Computed values

tetragonal K2SnBr6 [P4/mnc] was studied in PBE, where its E_f equals -1.28 eV per atom. Measurements on K2SnBr6 (P21/c) find a formation enthalpy of -1214 kJ/mol (at 298 K, by solution calorimetry).